Ti$_3$Ir$_2$NiZn$_3$ (No. 189)
functional: DFT (PBEsol)
lowest optical phonon frequency at Γ (imaginary shown as negative): 87.25 cm-1
phonon-limited in-plane resistivity ρ$_{ab}$ at room temperature: 128.5 μΩ·cm
c-axis electron-phonon resistivity at room temperature: 95.68 μΩ·cm
λ$_{ep}$: 0.723
electronic mean free path ℓ at room temperature: 2.132 nm

Mo$_2$Ru$_2$CoIrSi$_6$ (No. 42), applied [010]–[001] shear of +2.4%
functional: PET-OMAD-S (machine-learned potential)
energy difference ΔE with respect to the unstrained lattice: 1.249 meV per atom
σ$_{shear}$: 1.141 GPa

Cd$_2$ScBiO$_6$ (No. 146)
functional: r2SCAN meta-GGA
ΔH$_f$: -1.82 eV per atom

Ru$_2$CuAl (No. 139), with the lattice vectors of Pt$_2$CuAl
functional: r2SCAN meta-GGA
in-plane ρ$_0$ × λ (⊥ c): 5.354 10⁻¹⁶ Ω m²
(ρλ)_c: 6.425 10⁻¹⁶ Ω m²

Rh$_2$Cu$_3$ (No. 166), (0001)-plane biaxial strain: +1.5%
functional: PET-MAD-S 1.6 (machine-learned potential)
energy difference ΔE with respect to the unstrained lattice: 5.301 meV per atom
mean in-plane stress σ$_∥$ (positive = tensile): 4.415 GPa

LiYNiSi (F-43m), on the lattice of LiYPdSi
functional: DFT (PBEsol)
lowest optical phonon frequency at Γ (imaginary shown as negative): 130.0 cm-1

Ni6Cu2C (Fm-3m)
functional: PET-OMat-S (machine-learned potential)
ΔH$_f$: 0.00 eV per atom

Cs$_2$ZrCl$_6$ (cesium zirconium chloride) (No. 164), uniaxial strain ε = +0.5% along [1$\bar{1}$00]
functional: r2SCAN meta-GGA
computed direct band gap: 4.098 eV
experiment: Cs2ZrCl6 (Fm-3m): optical gap = 4.77 eV (nanostructure, UV-visible absorption onset)

Ca$_3$Zn$_2$Ga (No. 123)
functional: r2SCAN meta-GGA
atomic volume: 24.3 A^3/atom

MgGeS$_2$ (No. 166)
functional: AM05
remark: doubtful
m$_e$*: 0.29 m₀

Ge$_2$TeSe$_4$S$_2$ (No. 5), uniaxial strain ε = -3% along [010]
functional: DFT-LDA
computed bandgap energy: 0.00 eV

RaSnCl$_5$F (No. 8)
functional: rev-vdW-DF2
remark: doubtful
directional harmonic mean hole mass ⟨1/m$_h$*⟩⁻¹: 1.859 m₀